First-principles data

According to PET-OMat-S (machine-learned potential), Nb (space group Cccm) has an atomic volume of 18.8 A^3/atom. In experiments on Nb (Im-3m), the volume is 17.98 Å³/atom (diffraction).
At the DFT (PBEsol) level, TiW4Ta3 (space group Pmm2) shows an atomic volume of 16.7 A^3/atom.
According to MACE-MPA-0 (machine-learned potential), Ca2LaTaO6 (space group R-3) (+0.8% biaxial strain in the (0001) plane) has an atomic volume of 15.0 A^3/atom.
According to HSE06 hybrid DFT, NiCu2 (space group Cmcm) has an atomic volume of 11.4 A^3/atom.
According to DFT (PBEsol), GaInSSe2 (space group Cc) has an atomic volume of 25.5 A^3/atom.
At the r²SCAN+D3(BJ) level, AsNS2F6 (space group C2/m) shows an atomic volume of 15.5 A^3/atom.
At the DFT-LDA level, Sc2Ni2Ge (space group Immm) (+3% biaxial strain in the (010) plane) shows an atomic volume of 15.2 A^3/atom.
According to PET-OMAD-S (machine-learned potential), AgScTe2 (space group P-3m1) has an atomic volume of 25.1 A^3/atom.
At the PET-OMAD-S+D3(BJ) (machine-learned potential) level, AlIn2P2As (space group I-4m2) shows an atomic volume of 23.8 A^3/atom.
According to r2SCAN meta-GGA, HgSn2ZnS4 (space group C2/m) has an atomic volume of 22.8 A^3/atom.
According to MACE-MPA-0 (machine-learned potential), A15 W ((110) biaxial strain, ε = -1.2%) has an atomic volume of 16.0 A^3/atom. When unstrained W (Pm-3n) is measured, the volume is 16.42 Å³/atom (diffraction).
At the DFT (PBEsol) level, AuRbO2 (space group C2/m) shows an atomic volume of 18.3 A^3/atom. Experimentally, AuRbO2 (Cmcm) has a volume of 20.89 Å³/atom (diffraction).
According to DFT (PBEsol), Bi4Ga4CdTe (space group R3m) has an atomic volume of 32.2 A^3/atom.
According to optPBE-vdW, In3AlNP3 (space group Cm) has an atomic volume of 22.1 A^3/atom.
According to r2SCAN meta-GGA, GaIn5P2Sb4 (space group Cm) has an atomic volume of 30.7 A^3/atom.
At the HSE06 hybrid DFT level, Ru2SrO6 (space group P-31m) ((0001) biaxial strain, ε = -4.5%) shows an atomic volume of 13.2 A^3/atom.
At the DFT (PBEsol) level, SnTaBa2O6 (space group P4/mmm) (at 16 GPa) shows an atomic volume of 12.9 A^3/atom.
At the HSE06 hybrid DFT level, Li2KAsS4 (space group I-42m) shows an atomic volume of 22.6 A^3/atom.
According to optPBE-vdW, Ba6PtAg (space group Amm2) has an atomic volume of 46.3 A^3/atom.
At the HSE06 hybrid DFT level, MnGa2Sn6 (space group P-62m) (remark: not the ground state) shows an atomic volume of 24.2 A^3/atom.
According to PET-MAD-S 1.6 (machine-learned potential), AgKPCl6 (space group C2) has an atomic volume of 27.8 A^3/atom.
According to r²SCAN+rVV10, Si5C4Ge (space group I-4) has an atomic volume of 12.0 A^3/atom.
According to HSE06+D3, MgAsSe3 (space group R-3) has an atomic volume of 25.3 A^3/atom.
According to vdW-DF3-opt2, CuAuY2Ge2 (space group P3m1) has an atomic volume of 19.6 A^3/atom.